Simulation summary

We ran r2SCAN meta-GGA on Al3BP4 [P-4m2] and found that its Hill-averaged shear modulus G$_H$ is 61.61 GPa, its polycrystalline Young's modulus (Hill) is 153.8 GPa, its C$_{11}$ is 187.6 GPa, its C$_{12}$ is 35.72 GPa and its C$_{13}$ is 71.29 GPa.
When Ga$_4$NP$_2$As [#25] is calculated with r2SCAN meta-GGA (remark: without LO-TO splitting), the maximum zone-center phonon frequency (no LO-TO splitting) is 468 cm-1.
When CaB2SiO6 [R-3] is calculated with DFT (PBEsol), the B$_0$ is 148 GPa.
We ran r²SCAN+D3(BJ)-ATM on HfTi$_2$SiO$_8$ [#35] (at 1.5 GPa) and found that its calculated energy band gap is 2.13 eV.
We ran r2SCAN meta-GGA on Mo$_2$W$_7$ [#164] and found that its ρ$_{calc}$ is 17.21 g/cm^3, its mean NN distance is 2.735 Å, its lattice parameter along the a axis is 4.481 Å, its lattice parameter c is 8.206 Å and its mean bond length between the Mo site and its 14 nearest neighbours is 2.923 Å.
When LuZrRu$_2$ [#225] is calculated with DFT (PBEsol), the ρ$_{calc}$ is 11.27 g/cm^3, the mean NN distance is 2.820 Å, the lattice parameter along the a axis is 6.511 Å, the average bond length from Lu to its 8 closest atoms is 2.820 Å and the average bond length from Zr to its 8 closest atoms is 2.820 Å.
We ran r2SCAN meta-GGA on Cu2ZnGeS4 [I-4] (on the lattice of Cu2ZnSnS4) and found that its calculated direct band gap is 0.732 eV. In experiments on unstrained Cu2ZnGeS4 (I-4), the band gap is 2.25 eV (single crystal, spectroscopic ellipsometry at room temperature).
When HfZrO [#156] (+3.6% shear strain between [0001] and [1-100]) is calculated with DFT-LDA, the electronic DOS in a window of about ±0.2 eV centered on the Fermi energy is 0.301 states/eV per atom, the average v$_F$ is 4.910 10⁵ m/s, the E(ε) − E(0) is 6.015 meV/atom and the shear stress τ is 3.517 GPa.